DFT results

* HfWCSi in R3m: DFT (PBEsol) DOS near EF (about ±0.2 eV) 0.413 states/eV per atom, average electron speed at the Fermi level 3.902 10⁵ m/s
* ClGdO4Sb2 in P4/mmm, no. 123: DFT (r2SCAN) min. optical phonon freq. at Γ (imag. as negative) 69.38 cm^-1
* Pb3Hg2S5 in C2/m: DFT (r2SCAN) computed minimum direct band gap 1.066 eV
* magnesium lanthanum copper antimonide MgLaCu2Sb2 in P-3m1, no. 164: PBEsol+SOC DOS near EF (about ±0.2 eV) 0.360 states/eV per atom
* ScMnAsO in P4/nmm, spins up-down-up-down: DFT (PBEsol) lattice parameter a 3.729 angstrom, lattice constant c 8.225 angstrom, calculated density 5.542 g/cm3, mean nearest-neighbor separation 2.254 angstrom
* CuN3 (cuprous azide) in I4_1/amd, no. 141, at 2 GPa: DSH computed electronic band gap 2.48 eV [measured: CuN3 (I41/a) at ambient pressure: band gap 4.17 eV]
* hafnium indium carbide Hf2In2C in R-3m, no. 166, (0001) biaxial strain, ε∥ = +3%, ε⊥ = 0: DFT (PBEsol) DOS near EF (about ±0.2 eV) 0.377 states/eV per atom, energy difference ΔE with respect to the unstrained lattice 27.48 meV/atom, ⟨σ∥⟩ (tension positive) 7.238 GPa
* Sc2PdZn in Fm-3m: DFT (r2SCAN) DOS near EF (about ±0.2 eV) 0.592 states/eV per atom, average electron speed at the Fermi level 5.344 10⁵ m/s
* indium cadmium gallium fluoride InCdGaF6 in P312, no. 149: HSE06+BSE reflectivity R(λ = 589 nm) 9.932 %, n at 589 nm 1.920
* As2CsMg3PZn in Pmm2, no. 25, (010) biaxial strain, ε = -1%: DFT (PBEsol) computed minimum direct band gap 0.845 eV
* calcium magnesium copper arsenide Ca3Mg2Cu2As4 in P-3m1, no. 164: DFT (PBEsol) (remark: doubtful: the gap is so narrow that the bands may be inverted) reciprocal of the direction-averaged inverse hole effective mass 0.122 mₑ
* silver thallium oxide AgTlO2 in R-3m, no. 166: DFT (LDA) (remark: doubtful: it includes the strain energy of another functional's geometry) ΔHf -0.65 eV per atom
* scandium vanadium antimonide ScVSb in I4/mmm, no. 139: PET-MAD-S 1.6 (machine-learned potential) min. optical phonon freq. at Γ (imag. as negative) 36.76 cm^-1
* Ta-Nb-W compound Ta4Nb3W in P4/mmm, no. 123: vdW-DF DOS near EF (about ±0.2 eV) 1.265 states/eV per atom
* magnesium manganese mercury telluride MgMn3Hg2Te6 in C2, no. 5, at the lattice parameters of MgCd3Hg2Te6: hybrid DFT (HSE06) mean nearest-neighbor separation 2.820 angstrom, average nearest-neighbor distance at the 4-coordinate Mn site 2.808 angstrom
* AsLi2PSr in I4mm, no. 107: PET-MAD-S 1.6 (machine-learned potential) (remark: without LO-TO splitting) maximum zone-center phonon frequency (no LO-TO splitting) 407 cm^-1
* Y-Pd-Al compound YPd5Al2 in I4/mmm, no. 139, at 20 GPa: DFT (LDA) DOS near EF (about ±0.2 eV) 0.235 states/eV per atom
* barium yttrium oxide Ba3Y4O9 in R3, no. 146, (0001) biaxial strain, ε = -1.2%: DFT (PBEsol) lattice parameter a 5.974 angstrom, lattice constant c 25.47 angstrom, calculated density 5.768 g/cm3, mean nearest-neighbor separation 2.281 angstrom, shortest bond length from Y to its first coordination sphere 2.184 angstrom, longest Y–neighbour distance in the first coordination sphere 2.413 angstrom [measured: unstrained Ba3Y4O9 (R3): a = 6.11, c = 25.187 Å (293 K, X-ray and neutron powder diffraction)]
* Ag-Li compound Ag9Li in P4/m, no. 83, at the lattice parameters of Ag9Cu: DFT (PBEsol) DOS near EF (about ±0.2 eV) 0.262 states/eV per atom
* Ge2PtSeTe2 in Imm2, no. 44: DFT (r2SCAN) ΔHf -0.01 eV per atom
* scandium silver hafnium sulfide ScAgHfS4 in Imma, no. 74: DFT (r2SCAN) computed electronic band gap 0.96 eV
* CePt4In in F-43m, +1% biaxial strain in the (001) plane: rev-vdW-DF2 (remark: doubtful: the smearing may have much effect on the result) DOS near EF (about ±0.2 eV) 1.081 states/eV per atom
* Ti-V-Cu compound TiVCu in Cmmm, no. 65: DFT (PBEsol) min. optical phonon freq. at Γ (imag. as negative) 121.6 cm^-1
* NbS (niobium(II) sulfide) in P6_3/mmc, no. 194, from an initial WZ structure: MS-PBEl (remark: doubtful) DOS near EF (about ±0.2 eV) 1.071 states/eV per atom